Calculated properties

According to r2SCAN, Zr2TiNi2Pd2As4 (space group Pm) has a volume of 16.5 Å³ per atom.
At the r2SCAN+U+rVV10 level, Mn3Tl5Cl12 (space group P-62m, No. 189) shows a volume of 26.4 Å³ per atom.
At the r2SCAN+rVV10 level, Ru2Cs4OCl10 (space group Pbca, No. 61) shows a volume of 29.1 Å³ per atom. As measured, it has a volume of 30.08 Å³/atom (293 K, diffraction).
According to r2SCAN, HfRh6Sb (space group P4/mmm) has a volume of 15.1 Å³ per atom.
At the r2SCAN level, LaTiAlGe2 (space group I-4m2) shows a volume of 20.3 Å³ per atom.
At the r2SCAN+U level, Ti2Sr3O6 (space group Immm, No. 71) shows a volume of 14.1 Å³ per atom.
At the r2SCAN+U+rVV10 level, Mn2LiRb3Br8 (space group P-3m1, No. 164) shows a volume of 33.4 Å³ per atom.
At the r2SCAN level, Ti5Sb (space group P-62m, No. 189) shows a volume of 17.7 Å³ per atom.
According to r2SCAN+rVV10, C12H8Ca2O6 (space group P21/c, No. 14) has a volume of 9.9 Å³ per atom.
At the r2SCAN+rVV10 level, MnLuRbSe3 (space group Cmcm, No. 63) shows a volume of 27.6 Å³ per atom.
According to r2SCAN, Mg5Ir6Sn (space group Cmmm) has a volume of 15.0 Å³ per atom.
According to r2SCAN+rVV10, K2SeBr6 (space group P4/mnc, No. 128) has a volume of 30.7 Å³ per atom. Measurements on K2SeBr6 (Fm-3m) find a volume of 30.91 Å³/atom (diffraction).